Simulation summary

brucite MgH2O2 by GW (G0W0@PBE) → theoretical band-gap energy 7.59 eV
TaWMo2Se8 (P3m1) by GFN1-xTB (tight binding) → DOS within ~0.4 eV of EF 0.286 states/eV per atom
Fe4CoPt3 (I4/mmm), -1.2% (001) biaxial strain by DFT (PBE) → magnetization M 1.72 μB/atom
ThGa (Cmcm) by PET-OMat-S (machine-learned potential) → volume per atom 25.9 Å3/atom [lab value: ThGa (Pnma): volume 25.58 Å³/atom (diffraction)]
Pb2ZrSnO6 (P4mm), on the lattice of Pb2ZrTiO6 by DFT (PBEsol) (remark: without LO-TO splitting) → highest Γ-point phonon frequency 838 cm-1
AlNbTe4 (I222), sheared by +2.25% between the [010] and [001] axes by optB88-vdW → theoretical minimum direct band gap 0.572 eV
Cr3Mn5O12 (R-3) by PBE+U → magnetization M 1.45 μB/atom
As4P3I3, two-dimensional structure by HSE06@PBE (remark: doubtful) → electron affinity (EA) 4.99 eV
GaSc3N4 (Pmm2) by hybrid DFT (HSE06) → theoretical band-gap energy 2.23 eV
zincblende BP by r2SCAN+D3(BJ) → bulk modulus K 174 GPa [lab value: bulk modulus 173 GPa]
GaAl6As5Sb2 (R3m), -1.6% (0001) biaxial strain by DFT (PBEsol) → εzz (z normal to the (0001) plane) 0.872 %
alpha-HScO2 (Pnma) by DFT (PBE) (remark: doubtful) → electron effective mass m* 2.15 mₑ